{"formula": "HgZnSeTe", "sg": "P3m1", "xc": "DFT-PBEsol", "average volume per atom [Å³/atom]": 28}
{"formula": "Ge2ScV", "sg": "No. 31", "xc": "DFT-PBE", "E_f [eV per atom]": -0.4}
{"formula": "C15 CaIr2", "xc": "PET-OMAD-S (machine-learned potential)", "E_f [eV per atom]": -0.4}
{"formula": "CdZnS2", "sg": "P3m1", "xc": "mBJ", "electron effective mass [mₑ]": 0.26}
{"formula": "TaAsP", "sg": "Pmmn", "case": "2 + 2 superlattice", "xc": "DFT-PBE", "computed band gap [eV]": 0.0}
{"formula": "HfCrN2", "sg": "P-3m1", "xc": "DFT-r2SCAN", "net magnetic moment μ [μB per atom]": 0.6}
{"formula": "CoCuGe2Ni", "sg": "No. 6", "case": "SL with (m, n) = (4, 4)", "xc": "DFT-PBE", "E_f [eV per atom]": -0.2}
{"formula": "MnO6Sr2W", "sg": "No. 225", "xc": "DFT-r2SCAN", "net magnetic moment μ [μB per atom]": 0.4}
{"formula": "antiperovskite CGaMn3", "sg": "No. 221", "xc": "DFT-PBEsol", "density [g cm⁻³]": 7.687, "nearest-neighbor distance averaged over all atoms [Å]": 2.037, "length of lattice vector a [Å]": 3.762, "average distance from Ga to its 12 nearest neighbors [Å]": 2.660, "measured": "a = 3.896 Å (diffraction)"}
{"formula": "zinc-blende GaAs", "sg": "F-43m", "xc": "DFT-PBE", "G_H [GPa]": 40.58, "E_VRH [GPa]": 99.63, "elastic modulus C11 [GPa]": 99.35, "elastic modulus C12 [GPa]": 41.68, "elastic modulus C44 [GPa]": 51.03, "Voigt-Reuss-Hill Poisson ratio ν_VRH": 0.227, "measured": "shear modulus = 46.6 GPa, Young's modulus = 124 GPa, C11 = 118.1 GPa (zincblende, single crystal, pure), C12 = 53.4 GPa (300 K), C44 = 59.4 GPa (zincblende, single crystal, pure), Poisson's ratio = 0.25"}
{"formula": "YInCl2", "case": "sheet", "xc": "DFT (LDA)", "electronic density of states near the Fermi level (within about 0.2 eV) [states/eV per atom]": 0.965}
{"formula": "AlGaP2", "sg": "P-4m2", "case": "3 + 3 superlattice", "xc": "PBEsol+D3(BJ)", "average volume per atom [Å³/atom]": 20}
{"formula": "SSeZr", "case": "two-dimensional crystal, bilayer, parallel stacking, Se over Se", "xc": "PBE+D3(BJ)", "length of lattice vector a [Å]": 3.689, "nearest-neighbor distance averaged over all atoms [Å]": 2.598, "z_max − z_min of the atomic positions [Å]": 8.957, "center-to-center interlayer distance [Å]": 5.905}
{"formula": "ordered Cd0.25Mg0.75Se0.5S0.5", "sg": "No. 6", "case": "SL with (m, n) = (2, 2)", "xc": "DFT-PBEsol", "directionally averaged hole effective mass (harmonic mean) [mₑ]": 0.626}
{"formula": "CoFe4", "sg": "No. 87", "xc": "MEAM (force field)", "average volume per atom [Å³/atom]": 12}
{"formula": "Al3Ga3P2As2Sb2", "sg": "Pm", "case": "1 + 1 superlattice", "xc": "PET-MAD-S 1.6 (machine-learned potential)", "average volume per atom [Å³/atom]": 24}
{"formula": "As2CdMg2", "sg": "No. 115", "xc": "PBE+D3", "E_f [eV per atom]": -0.4}
{"formula": "BiGa2Sb", "sg": "No. 160", "xc": "DFT-PBEsol", "electronic density of states near the Fermi level (within about 0.4 eV) [states/eV per atom]": 0.078}
{"formula": "InSScTe2", "case": "two-dimensional crystal", "xc": "DFT-r2SCAN", "computed minimum direct band gap [eV]": 1.407}
{"formula": "AgInNi2", "sg": "No. 123", "xc": "DFT-PBE", "E_f [eV per atom]": 0.0}
{"formula": "Hg2PbS2Te2Zn", "sg": "No. 156", "case": "SL with (m, n) = (2, 2)", "xc": "PET-MAD-S 1.6 (machine-learned potential)", "average volume per atom [Å³/atom]": 31}
{"formula": "Mn2SbAs", "sg": "P-3m1", "case": "4 + 4 superlattice", "xc": "DFT-PBEsol", "electronic density of states near the Fermi level (within about 0.4 eV) [states/eV per atom]": 0.810, "spin polarization P close to the Fermi level [%]": -30.08, "max. atomic spin moment m_s [μ_B]": 2.727}
{"formula": "TaTiNb2C2", "sg": "P3m1", "case": "1 + 1 superlattice", "xc": "DFT-PBE", "computed band gap [eV]": 0.0}
{"formula": "MoO3", "sg": "Pm-3m", "xc": "revPBE", "remark": "doubtful", "electronic density of states near the Fermi level (within about 0.4 eV) [states/eV per atom]": 0.226}
{"formula": "BiSbSe3", "case": "two-dimensional crystal, bilayer, one layer rotated by 180°, Se over deeper-lying Se", "xc": "r2SCAN+D3(BJ)", "remark": "doubtful", "ionization potential (IP) [eV]": 5.6}
{"formula": "Ti2TaNbRu4", "sg": "P4/mmm", "case": "2 + 2 superlattice", "xc": "DFT-PBEsol", "remark": "doubtful: differences from other cells or methods may come from unequal k-meshes, smearings or other settings", "nearest-neighbor distance averaged over all atoms [Å]": 2.651, "length of lattice vector a [Å]": 3.051, "length of lattice vector c [Å]": 25.41, "average distance from Ta to its 14 nearest neighbors [Å]": 2.874, "average distance from Nb to its 14 nearest neighbors [Å]": 2.894}
{"formula": "BiSbSe2Te", "case": "two-dimensional crystal, bilayer, 180° twist, Se on top of Te", "xc": "r2SCAN+D3(BJ)", "remark": "doubtful", "ionization potential (IP) [eV]": 5.5}
{"formula": "Ge2Ni2PtRuSi2", "sg": "No. 6", "case": "SL with (m, n) = (1, 1)", "xc": "DFT-r2SCAN", "remark": "doubtful: the average over energy may be far from the value at the Fermi level itself, and can even change the other way", "electronic density of states near the Fermi level (within about 0.4 eV) [states/eV per atom]": 0.329}
{"formula": "AsCdLaLiSb", "sg": "No. 47", "case": "SL with (m, n) = (1, 1)", "xc": "DFT-r2SCAN", "computed band gap [eV]": 0.0}
{"formula": "HfZrGeSiO8", "sg": "I-4", "case": "1 + 1 superlattice", "xc": "MACE-MPA-0 (machine-learned potential)", "G_H [GPa]": 90.38, "E_VRH [GPa]": 238.0, "elastic modulus C11 [GPa]": 387.1, "elastic modulus C12 [GPa]": 158.7, "elastic modulus C13 [GPa]": 143.4, "elastic modulus C33 [GPa]": 300.3}
{"formula": "AlInO3", "sg": "No. 8", "xc": "DFT-PBEsol", "average volume per atom [Å³/atom]": 11}
{"formula": "GeHgN2", "sg": "No. 156", "xc": "DFT-r2SCAN", "remark": "doubtful", "electronic density of states near the Fermi level (within about 0.4 eV) [states/eV per atom]": 0.126}